Computed values

[vdW-DF2] scheelite-type LiLuF₄: heat of formation = -4.03 eV per atom
[vdW-DF-cx] fcc PdH: B0 = 197 GPa [experiment: bulk modulus = 130 GPa (298 K, DAC XRD compression)]
[HSE06+D3] Ruddlesden-Popper Ba₂ZrS₄: computed Eg (direct) = 1.44 eV
[B3LYP] CeB4 [P4/mbm]: magnetic moment per atom = 0.19 μB/atom
[RPBE] CsErZnSe₃ [Cmcm, #63]: cell parameter a = 4.225 Å, b lattice parameter = 16.796 Å, lattice parameter c = 11.109 Å [experiment: a = 4.117, b = 15.816, c = 10.857 Å (153 K, diffraction, on the paper's own axes)]
[hybrid DFT (HSE06)] AlV4S8 [F-43m]: cell parameter a = 9.851 Å [experiment: a = 9.656 Å (X-ray powder diffraction)]
[G₀W₀@PBE] tetragonal CsAuCl₃ perovskite [I4/mmm, #139], on the r2SCAN+rVV10 structure: computed energy gap = 1.11 eV
[RPBE] phase II CsNO₃: heat of formation = -0.89 eV per atom [experiment: formation enthalpy = -506 kJ/mol (298 K)]